Within PBEsol, monoclinic La3Sc2N5 (space group C2/m) (+0.5% biaxial strain in the (001) plane) is found to have a length of lattice vector a of 11.84 angstrom, a lattice parameter b of 3.485 angstrom, a unit cell dimension c of 8.581 angstrom, a calculated density of 6.220 g/cm^3, a mean NN distance of 2.338 angstrom and a shortest center-to-vertex distance in the Sc coordination polyhedron of 2.201 angstrom.
Within LDA, tetragonal BaCaHfTiO6 (space group I-4) (at 5 GPa) is found to have a length of lattice vector a of 5.497 angstrom, a unit cell dimension c of 7.989 angstrom, a calculated density of 6.874 g/cm^3, a mean NN distance of 2.070 angstrom, a shortest center-to-vertex distance in the Ti coordination polyhedron of 1.938 angstrom and a maximum first-shell bond length around titanium of 1.951 angstrom.
Within PBE, FeCoNi2B4 (space group Pmm2) (Pmm2 order with 40% unlike pairs) is found to have a length of lattice vector a of 2.918 angstrom, a lattice parameter b of 2.986 angstrom, a unit cell dimension c of 7.320 angstrom, a calculated density of 7.171 g/cm^3 and a mean NN distance of 1.954 angstrom.
Within PBEsol, monoclinic Ga2AsP (space group Cm) is found to have a length of lattice vector a of 6.769 angstrom, a lattice parameter b of 11.72 angstrom, a unit cell dimension c of 6.441 angstrom, a calculated density of 4.782 g/cm^3, a mean NN distance of 2.376 angstrom and a conventional unit cell angle β of 90.00 degrees.
antiperovskite Ca3PbO (space group Pm-3m) was studied in PBEsol, where its length of lattice vector a equals 4.806 angstrom, its calculated density equals 5.137 g/cm^3 and its mean NN distance equals 2.602 angstrom. Experimentally, it has a = 4.847 Å (antiperovskite).
Within PBEsol, tetragonal CdZnC4N4S4 (space group I-4) (-1.2% biaxial strain in the (001) plane) is found to have a length of lattice vector a of 10.90 angstrom, a unit cell dimension c of 4.786 angstrom, a calculated density of 2.397 g/cm^3, a mean NN distance of 1.459 angstrom, a shortest center-to-vertex distance in the C coordination polyhedron of 1.175 angstrom and a maximum first-shell bond length around carbon of 1.175 angstrom. In the lab, unstrained CdZnC4N4S4 (I-4) shows a = 11.135, c = 4.376 Å (X-ray diffraction).
Ga4TeSe3 (space group P3m1) (at 4 GPa) was studied in PBE+D3(BJ), where its length of lattice vector a equals 3.770 angstrom, its unit cell dimension c equals 30.60 angstrom, its calculated density equals 5.673 g/cm^3, its mean NN distance equals 2.451 angstrom, its shortest center-to-vertex distance in the Se coordination polyhedron equals 2.463 angstrom and its maximum first-shell bond length around selenium equals 2.470 angstrom.
Within PBEsol, tetragonal In2PAs (space group P-4m2) (+1% biaxial strain in the (001) plane) is found to have a length of lattice vector a of 4.266 angstrom, a unit cell dimension c of 5.903 angstrom, a calculated density of 5.188 g/cm^3, a mean NN distance of 2.580 angstrom, a shortest center-to-vertex distance in the In coordination polyhedron of 2.566 angstrom and a maximum first-shell bond length around indium of 2.622 angstrom.
Within PBEsol, orthorhombic TlGaPAs (space group Pmm2) is found to have a length of lattice vector a of 4.081 angstrom, a lattice parameter b of 4.123 angstrom, a unit cell dimension c of 5.884 angstrom, a calculated density of 6.374 g/cm^3, a mean NN distance of 2.466 angstrom and a shortest center-to-vertex distance in the Tl coordination polyhedron of 2.587 angstrom.
Within PBEsol, orthorhombic CaAgO2 (space group Cmme) is found to have a length of lattice vector a of 6.823 angstrom, a lattice parameter b of 9.044 angstrom, a unit cell dimension c of 3.393 angstrom, a calculated density of 5.709 g/cm^3 and a mean NN distance of 2.190 angstrom.
Si7C3Ge4 (space group Imm2) (at 10 GPa) was studied in PBEsol, where its length of lattice vector a equals 3.436 angstrom, its lattice parameter b equals 3.440 angstrom, its unit cell dimension c equals 34.74 angstrom, its calculated density equals 4.231 g/cm^3, its mean NN distance equals 2.081 angstrom and its shortest center-to-vertex distance in the Ge coordination polyhedron equals 2.250 angstrom.
cubic Li6Fe2Zn5 (space group I-43m) was studied in PBE, where its length of lattice vector a equals 9.126 angstrom.
Within PBEsol, cubic KLaTiNbO6 (space group F-43m) (+0.8% uniaxial strain along [111]) is found to have a length of lattice vector a of 7.902 angstrom, a calculated density of 5.585 g/cm^3, a mean NN distance of 2.118 angstrom, a shortest center-to-vertex distance in the O coordination polyhedron of 1.957 angstrom, a maximum first-shell bond length around oxygen of 1.994 angstrom and a mean ε_trans of -0.228 %.
rh-diindium trioxide (+2% biaxial strain in the (0001) plane) was studied in PBE, where its length of lattice vector a equals 5.692 angstrom, its unit cell dimension c equals 14.48 angstrom, its calculated density equals 6.806 g/cm^3, its mean NN distance equals 2.180 angstrom, its shortest center-to-vertex distance in the In coordination polyhedron equals 2.180 angstrom and its maximum first-shell bond length around indium equals 2.306 angstrom. Measurements on unstrained In2O3 (corundum type, R-3c) find a = 5.49, c = 14.52 Å. Measurements on unstrained In2O3 (rhombohedral, R-3c) find a density of 7.31 g/cm³ (calculated from the unit cell).
Within PBE+U, monoclinic Eu3La3Al22 (space group Cm) is found to have a length of lattice vector a of 16.62 angstrom, a lattice parameter b of 4.428 angstrom, a unit cell dimension c of 16.60 angstrom and a conventional unit cell angle β of 103.9 degrees.
monoclinic Nb4AsP3 (space group C2) (+2.4% biaxial strain in the (001) plane) was studied in r2SCAN, where its length of lattice vector a equals 4.878 angstrom, its lattice parameter b equals 11.79 angstrom, its unit cell dimension c equals 4.715 angstrom, its calculated density equals 6.606 g/cm^3, its mean NN distance equals 2.550 angstrom and its shortest center-to-vertex distance in the Nb coordination polyhedron equals 2.534 angstrom.